Calculations on Li1 Mn1 Ni1 O4 (Imma) with Boltzmann equation in r2SCAN yield a wave-like tunneling fraction of the lattice thermal conductivity at 300 K from the Boltzmann transport equation with r2SCAN of 1.62 % and a mean relative phonon linewidth at 300 K (r2SCAN) of 0.8 %. Calculations on Al$_2$(C$_8$H$_{22}$N$_2$)(PO$_4$)$_2$F$_2$ (P-1) with r2SCAN+D4 yield a cell volume per atom of 9.2 Å³ per atom. Experiment gives it a volume of 9.65 Å³/atom (293 K, diffraction). Calculations on 1T-HfTe$_2$ with Meep, on r2SCAN+D4 yield an extinction ratio of the wire-grid polariser at a wavelength of 193 nm of 23.4 dB and a WGP transmittance at 193 nm of 29 %. With r2SCAN+rVV10, we obtain for a (110)-oriented surface of Ag2 Sb1 Se3 (Pnma) a WF of 5.22 eV.